Calculated properties

Compound, Symmetry, System, measured, Functional, Remark, Result
Cd1 O2 Sn1, P4/nmm, -, -, rev-vdW-DF2, -, CBM effective mass 0.55 m0
LuScTa2O8, C2, -3% biaxial strain in the (001) plane, -, PBE, -, CBM effective mass 1.45 m0
α-cristobalite germanium dioxide, P4_12_12, -0.8% biaxial strain in the (001) plane, "unstrained GeO2 (α, tetragonal, P42/mnm): density 6.239 g/cm³ (293 K); unstrained GeO2 (α-cristobalite type, P41212): a = 4.99, c = 7.06 Å", PBE, -, lattice constant a 5.038 Å; c 7.345 Å; theoretical density 3.728 g cm⁻³; mean nearest-neighbor separation 1.780 Å; min. Ge–1NN distance 1.780 Å; maximum distance from Ge to its first-shell neighbors 1.784 Å
Al1 Fe3 H1, Pm-3m, -, -, LAK, doubtful, V/N 10.7 Å³ per atom
Au1 Ga3 La1, I-4m2, -, -, PET-MAD-S 1.6 (machine-learned potential), -, lowest optical-branch frequency at the BZ center (negative for an imaginary mode) 26.21 cm^-1
boron nitride, P-6m2, at 1 GPa, BN (F-43m) at ambient pressure: volume 5.91 Å³/atom (diffraction), rev-vdW-DF2, -, V/N 8.6 Å³ per atom
wurtzite ZnS, P63mc, -, "ZnS (F-43m): formation enthalpy -205.98 kJ/mol (298 K, more stable of two crystalline forms)", PET-OMat-S (machine-learned potential), -, ΔEf -0.82 eV atom⁻¹
rhodium, -, at 9 GPa, -, PBEsol, -, DOS within ~0.2 eV of EF 1.209 states/eV per atom; average Fermi velocity 6.448 10⁵ m/s
copper(II) hexafluorotitanate, P-1, -, -, HSEsol, -, largest local magnetic moment (spin contribution) 0.845 μB
cubic Rb3Bi, Fm-3m, "+1.5% uniaxial strain along [111], other dimensions held", -, r²SCAN, -, strain energy 0.819 meV per atom; uniaxial stress σ (positive in tension) 0.375 GPa
ellisite (Tl3AsS3), -, -, -, PBEsol, -, "calculated direct gap Eg,dir 0.713 eV"
As1 Cr1 Ni1, P-62m, -1.2% biaxial strain in the (0001) plane, unstrained As1 Cr1 Ni1 (P-62m): volume 13.09 Å³/atom (diffraction), MACE-MPA-0 (machine-learned potential), -, V/N 13.3 Å³ per atom
Ge5 Si9, Cm, -, -, revTPSS, -, orientationally averaged effective hole mass (harmonic average) 0.172 m0
C1 Mo1 W1, Pnc2, -, -, PBEsol, -, V/N 12.3 Å³ per atom
Bi1 La2 O6 Ti1, R3, -, -, r²SCAN, doubtful: it includes the strain energy of another functional's geometry, ΔEf -2.94 eV atom⁻¹
ordered Ge0.5Si0.5O2, C2, -3% biaxial strain in the (001) plane, -, PBEsol, -, lattice constant a 4.832 Å; cell length b 8.622 Å; c 8.523 Å; theoretical density 3.082 g cm⁻³; mean nearest-neighbor separation 1.648 Å; min. Si–1NN distance 1.609 Å